PbB5O7F3 in Cmc21 by DFT-r2SCAN → na 1.678, n (E ∥ b) 1.543, refractive index nc (E ∥ c) 1.649
orthorhombic SnZnSr2S5 in Cmc21 by DFT-r2SCAN → na 2.487, n (E ∥ b) 2.397, refractive index nc (E ∥ c) 2.389
monoclinic Y13La3O24 in C2 by DFT-r2SCAN → n (E ∥ b) 1.952, refractive index with the optical electric field at polar angle 47° from the z-axis and azimuthal angle 180° from the x-axis 1.953, refractive index with the optical electric field at polar angle 43° from the z-axis and azimuthal angle 0° from the x-axis 1.956
rhombohedral AlCdSbTe in R3m by r²SCAN and r²SCAN+rVV10 → ordinary refractive index 2.973, refractive index nc (E ∥ c) 3.034
Mg4Te3S in Pmm2 by DFT-r2SCAN → na 2.187, n (E ∥ b) 2.188, refractive index nc (E ∥ c) 2.186
hexagonal boron nitride (BN) in P-6m2 by r²SCAN and r²SCAN+rVV10 → ordinary refractive index 2.122, refractive index nc (E ∥ c) 1.636; vs experiment: BN (P63/mmc): refractive index 1.5364 (single crystal, at 589 nm, along c, imaging spectroscopic ellipsometry); BN (hexagonal (h-BN), P63/mmc): refractive index 2.1 (in the basal plane)
Y2Ag2Te3S in Cm by r²SCAN and r²SCAN+rVV10 → index of refraction for z polarization 3.004, na 3.081, n (E ∥ b) 3.118
orthorhombic ZnCu2SiSe2S2 in Fmm2 by DFT-r2SCAN → na 2.663, n (E ∥ b) 2.744, refractive index nc (E ∥ c) 2.788
La5Y3O12 in I212121 by DFT-r2SCAN → na 1.985, n (E ∥ b) 1.980, refractive index nc (E ∥ c) 1.984
orthorhombic silicon(IV) oxide (SiO2) in Cmc21 by DFT-r2SCAN → na 1.399, n (E ∥ b) 1.402, refractive index nc (E ∥ c) 1.414; vs experiment: SiO2 (P3221): refractive index 1.544 (at 589 nm, in the basal plane, mineralogical reference value); SiO2 (α-quartz, P3121): refractive index 1.553 (at 589 nm, along c)
monoclinic AuAgBaF6 in C2 by DFT-r2SCAN → n (E ∥ b) 1.689, refractive index with the optical electric field at polar angle 3° from the z-axis and azimuthal angle 0° from the x-axis 1.826, refractive index with the optical electric field at polar angle 87° from the z-axis and azimuthal angle 180° from the x-axis 2.480
tetragonal ordered Mg0.5Zn0.5Se in P-4m2 by r²SCAN and r²SCAN+rVV10 → ordinary refractive index 2.293, refractive index nc (E ∥ c) 2.262
triclinic Au2BaGeSeS3 in P1 by DFT-r2SCAN → refractive index with the optical electric field at polar angle 55° from the z-axis and azimuthal angle −90° from the x-axis 2.425, refractive index with the optical electric field at polar angle 35° from the z-axis and azimuthal angle 98° from the x-axis 2.518, refractive index with the optical electric field at polar angle 86° from the z-axis and azimuthal angle 3° from the x-axis 2.706
orthorhombic ordered Ga0.5Al0.5N in Pmc21 by DFT-r2SCAN → na 2.171, n (E ∥ b) 2.168, refractive index nc (E ∥ c) 2.203
tetragonal GaInMgSe4 in I-4 by DFT-r2SCAN → ordinary refractive index 2.390, refractive index nc (E ∥ c) 2.441
tetragonal InGeNbO6 in P42nm by DFT-r2SCAN → ordinary refractive index 2.172, refractive index nc (E ∥ c) 2.261
orthorhombic NbZrO4F in P2221 by DFT-r2SCAN → na 1.911, n (E ∥ b) 2.199, refractive index nc (E ∥ c) 2.079
BaPtTeO6 in P312 by DFT-r2SCAN → ordinary refractive index 2.112, refractive index nc (E ∥ c) 1.775
orthorhombic strontium metagermanate (SrGeO3) in P212121 by DFT-r2SCAN → na 1.750, n (E ∥ b) 1.745, refractive index nc (E ∥ c) 1.736
BaAu2SnSeS3 in P1 by r²SCAN and r²SCAN+rVV10 → refractive index with the optical electric field at polar angle 51° from the z-axis and azimuthal angle −32° from the x-axis 2.398, refractive index with the optical electric field at polar angle 89° from the z-axis and azimuthal angle 58° from the x-axis 2.539, refractive index with the optical electric field at polar angle 39° from the z-axis and azimuthal angle 149° from the x-axis 2.744
orthorhombic strontium zincate (SrZnO2) in Pna21 by DFT-r2SCAN → na 1.934, n (E ∥ b) 1.882, refractive index nc (E ∥ c) 1.877
orthorhombic thallium(I) dihydrogen phosphite (TlH2PO3) in Pna21 by DFT-r2SCAN → na 1.734, n (E ∥ b) 1.741, refractive index nc (E ∥ c) 1.719
ScInS2 in R3m by DFT-r2SCAN → ordinary refractive index 3.126, refractive index nc (E ∥ c) 3.246
monoclinic AlTaP2O12S in Cc by DFT-r2SCAN → refractive index with the optical electric field at polar angle 20° from the z-axis and azimuthal angle 180° from the x-axis 1.658, n (E ∥ b) 1.683, refractive index with the optical electric field at polar angle 70° from the z-axis and azimuthal angle 0° from the x-axis 1.700
C11H10Cl2N4OZn in Fdd2 by r²SCAN and r²SCAN+rVV10 → na 1.698, n (E ∥ b) 1.633, refractive index nc (E ∥ c) 1.633
orthorhombic CdSiN2 in Pna21 by DFT-r2SCAN → na 2.242, n (E ∥ b) 2.326, refractive index nc (E ∥ c) 2.308
tetragonal Bi4Ni4Zr3 in I-42m by DFT-r2SCAN → ordinary refractive index 4.529, refractive index nc (E ∥ c) 4.470
Na3VO4·3H2O in R3 by DFT-r2SCAN → ordinary refractive index 1.616, refractive index nc (E ∥ c) 1.647
orthorhombic In6Ba4O13 in Iba2 by DFT-r2SCAN → na 2.064, n (E ∥ b) 2.117, refractive index nc (E ∥ c) 2.065
AgMg2GaS4 in I-42m by DFT-r2SCAN → ordinary refractive index 2.204, refractive index nc (E ∥ c) 2.141
NaSr3Be3(BO3)3F4 in R3m by DFT-r2SCAN → ordinary refractive index 1.595, refractive index nc (E ∥ c) 1.540
Be2GeSiAs4 in I-4 by DFT-r2SCAN → ordinary refractive index 3.224, refractive index nc (E ∥ c) 3.224